DFT results

* PbHfS₃Te (P3m1): HSE06 density of states N(E) averaged over approximately EF ± 0.2 eV 0.318 states/eV per atom
* B₂AsN (P-4m2): rev-vdW-DF2 energy of mixing ΔE_mix (reference states: BN and BAs, both in space group F-43m) 711.0 meV atom⁻¹
* ordered Sn₀.₂₅Si₀.₇₅ (Pmmn), biaxial ε∥ = -2.25%, (010) plane: B1WC (remark: doubtful) calculated Eg (direct) 0.772 eV
* niobium molybdenum silicide (NbMoSi) (Fmmm): PBEsol average volume per atom 15.1 Å3/atom
* Sb2SO6 (C2/c): r2SCAN calculated bandgap energy 3.64 eV
* ScAgTe2 (P-3m1): r2SCAN density 6.386 g/cm³, mean nearest-neighbor separation 2.968 angstrom, lattice constant a 4.214 angstrom, lattice parameter c 6.900 angstrom, average distance from the Te site to its 6 nearest neighbors 2.983 angstrom
* As₄Se₃SBr₄ (Cm): HSE06+D3 highest Γ-point phonon frequency of the simulation cell 360.9 cm⁻¹, energy of mixing ΔE_mix (reference states: AsSeBr and AsSBr, both in space group P21/m) -1.173 meV atom⁻¹
* Mg2CdZnO4 (P-4m2): PBEsol E_f -1.94 eV/atom
* SrPdSiGe2 (Fmm2): SevenNet-0 (machine-learned potential) average volume per atom 20.3 Å3/atom
* CuS₂Cl (C222₁): rVV10 E_f -0.38 eV/atom
* Ca-Ag-Au compound Ca₈AgAu₃ (P422): AM05 (remark: doubtful) density of states N(E) averaged over approximately EF ± 0.4 eV 0.734 states/eV per atom
* Mn4Fe2SiGe5 (Immm): SevenNet-0 (machine-learned potential) K0 134 GPa
* hafnium zinc nitride (Hf₂ZnN) (P6₃/mmc), external pressure of 6 GPa: HSE06 calculated bandgap energy 0.00 eV
* L10 iron platinum (P4/mmm): PBEsol density of states N(E) averaged over approximately EF ± 0.4 eV 0.777 states/eV per atom, spin polarisation of the electronic states near the Fermi level -28.12 %, maximum site-projected spin moment 2.878 Bohr magnetons [observed: ordered moment = 2.8 μB (for Fe, by neutron diffraction, on a bulk sample)]
* Si₅C₃ (R3m), uniaxial [0001] strain of -2%: r2SCAN (remark: without LO-TO splitting) maximum zone-center phonon frequency (no LO-TO splitting) 835 cm⁻¹
* Fe-Rh compound Fe₂Rh (Fd-3m): PBEsol density of states N(E) averaged over approximately EF ± 0.2 eV 1.421 states/eV per atom, spin polarisation of the electronic states near the Fermi level 55.88 %, maximum site-projected spin moment 1.916 Bohr magnetons